Simulation summary

AgCdI3 [Cc, monoclinic] | HSE | theoretical energy band gap: 2.9 eV
Sr4As2O [I4/mmm, tetragonal] | r2SCAN+rVV10 | heat of formation: -1.9 eV/atom
LiMgBO3 (lithium magnesium borate) [P6_3/m, hexagonal] | r²SCAN | static ε_r: 8
Rb2Bi2S3F2 [C2/m] | r²SCAN | ε_elec from r2SCAN: 6.50
SrCaGaSbO6 [R3, rhombohedral] | r²SCAN | density: 5.81 g/cm^3 | decomposition energy (negative if stable): 22 meV per atom | E_coh: 5.09 eV/atom
scheelite-type hafnium silicate [I4_1/a, tetragonal] | r²SCAN | static ε_r: 14 [experiment: HfSiO4 (I41/amd): static permittivity = 9.71 (powder, LCR meter at 1 MHz)]
LiGe2O3(OH)3 [Cm, monoclinic] | r2SCAN+rVV10 | mean atomic volume: 8 A^3/atom
K3V3O6(AsO4)2 [P31m] | r²SCAN (remark: without LO-TO splitting) | ω_max(Γ): 1028 cm^-1
LiMo6S8 [R-3, rhombohedral], wavelength: 555, thickness: 200 | GGA-PBEsol | color coordinate b*: 1 | chroma: 1 | flat-surface solar absorptance: 57 % | T_vis (daylight, 200 nm thick film): 0.0 % | hyperbolic bandwidth: 0.00 eV | 555 nm reflectivity contrast between light polarizations: 1 points
CsCl-type TlBr [Pm-3m] | r²SCAN | modulus of rigidity: 10 GPa | modulus of elasticity: 27 GPa [experiment: shear modulus = 8.79 GPa (CsCl type, single crystal, 300 K, Hill average of single-crystal constants, ultrasonic pulse), Young's modulus = 24 GPa]
TlPbLaF6 [P3] | GGA-PBEsol | mean atomic volume: 16 A^3/atom
Li2CuSi2 [I41/amd] | r²SCAN | frequency of the highest optical mode at q = 0 neglecting LO–TO splitting: 479 cm^-1 | lowest optic-mode frequency ω_opt,min: 132 cm^-1 | rms vibrational wavenumber: 308 cm^-1
rock-salt LaN [Fm-3m] | r²SCAN | mean atomic volume: 19 A^3/atom [experiment: volume = 18.30 Å³/atom (diffraction)]
Cs2PdSb2 [Cmcm] | r2SCAN+rVV10 | net magnetization: 0.0 μB per atom
Ba2Mg(BO3)2 [R-3m, rhombohedral] | HSE | heat of formation: -2.9 eV/atom
ZrTeSe [P3m1, trigonal] | optB86b-vdW | heat of formation: -1.1 eV/atom
Na2SrPb [P6_3/mmc, hexagonal] | r²SCAN | density: 3.97 g/cm^3 | decomposition energy (negative if stable): 63 meV per atom | E_coh: 2.04 eV/atom | DOS at the Fermi level: 0.02 per eV per atom
TlLaSe2 [R-3m] | r2SCAN+rVV10 | conduction-band effective mass: 1.25 m_e
Nd3ThN4 [Pm-3m, cubic] | r2SCAN+rVV10 | heat of formation: -1.7 eV/atom
ThNF [R-3m] | HSE | optical dielectric constant: 4.62 | lowest zone-centre optical mode frequency: 100 cm^-1 | maximum zone-center phonon frequency with LO-TO splitting: 649 cm^-1
NH4OF5 [C2, monoclinic] | optB86b-vdW | theoretical energy band gap: 3.3 eV
K2AgAuI4 [Fmm2, orthorhombic] | r2SCAN+rVV10 | mean atomic volume: 38 A^3/atom
SrLu2Pd3 [P4/mmm, tetragonal] | r²SCAN | mean absorption cross section per unit volume of a small sphere in water at wavelengths from 700 to 1350 nm: 5.5 μm² per μm³ | mean absorption cross section per unit volume of a small sphere in water at wavelengths from 400 to 700 nm: 35.8 μm² per μm³
hemimorphite (Zn4Si2O7(OH)2·H2O) | HSE | theoretical energy band gap: 5.2 eV